DFT results

AlMn (P4/mmm) was studied in DFT (PBE) (remark: not the ground state), where its mean density of states in a window of roughly ±0.4 eV centred on EF equals 1.315 states/eV per atom and its largest atomic spin magnetic moment equals 1.616 μB. When AlMn (τ, P4/mmm) is measured, the ordered moment is 1.94 μB (for Mn).
PbBeS₂ (No. 187) was studied in rev-vdW-DF2, where its me* equals 0.77 m₀.
Within HSE06@PBE, α-GaPO4 (P3121) is found to have a calculated band gap of 6.57 eV. Experiment gives it a band gap of 7.1 eV.
δ-niobium mononitride was studied in DFT (PBEsol), where its mean density of states in a window of roughly ±0.2 eV centred on EF equals 0.477 states/eV per atom.
Within DFT (PBEsol), rhombohedral aluminium carbide ((0001) plane strained biaxially by -1.5%) (remark: without LO-TO splitting) is found to have a maximum zone-center phonon frequency (no LO-TO splitting) of 855 cm-1. Experiment gives unstrained Al4C3 (R-3m) a highest zone-centre phonon of 864.4 cm⁻¹ (powder, Raman).
A sheet of PtS2 was studied in HSE06@PBE, where its conduction band minimum below the vacuum level equals 4.41 eV.
Within SevenNet-l3i5 (machine-learned potential), cubic barium titanium oxide (remark: without LO-TO splitting) is found to have a maximum zone-center phonon frequency (no LO-TO splitting) of 455 cm-1. Experiment gives BaTiO3 (P4mm) a highest zone-centre phonon of 519 cm⁻¹ (polycrystal, Raman).
Within DFT (PBE), rock-salt niobium(IV) carbide ((001) plane strained biaxially by +0.8%) is found to have a minimum optical phonon frequency ω_min at the Γ point (imaginary modes negative) of 491.6 cm-1.